With r2SCAN+rVV10, we obtain for Ta2MoSe4Te2 (P3m1) a density of states within about 0.2 eV of the Fermi level of 0.646 states/eV per atom.
With GGA-PBEsol, we obtain for ZnMn3Ge2 (P6/mmm, hexagonal) a density of 7.202 g/cm³, a mean distance to the nearest neighbour of 2.461 Å, a lattice constant a of 5.033 Å, a lattice constant c of 3.946 Å and a mean distance from the Zn site to its 6 nearest neighbours of 2.517 Å.
Calculations on S (sulphur) (P3221, trigonal) (+4.5% biaxial strain in the (11-20) plane) with DFT-LDA (remark: doubtful) yield an electron effective mass of 0.59 electron masses.
Calculations on C6H4BCl3N2Se (C2/m, monoclinic) (at 6 GPa) with r2SCAN+D3(BJ) yield a calculated smallest direct gap of 1.359 eV.
Calculations on ZrNb3Si2 (Fmm2) (-1% biaxial strain in the (010) plane) with r²SCAN yield a longest distance from Nb to its first shell of neighbours of 3.398 Å and a strain normal to the (010) plane of 0.693 %.
Measurements on Mn3As2O8 (P21/c) find a volume of 13.01 Å³/atom (293 K, diffraction). Calculations on Mn3As2O8 (P-1, triclinic) with r²SCAN (remark: not the ground state) yield a volume of 12.9 Å³ per atom.
Calculations on Au2Ni5Sb (I4/mmm, tetragonal) with MACE-MPA-0 (machine-learned potential) yield a lowest optical phonon at the zone centre (negative if imaginary) of 69.14 cm⁻¹.
Calculations on Ta3CuAu2Zn6 (Cmmm) with r²SCAN yield an elastic Debye temperature of 288.8 K.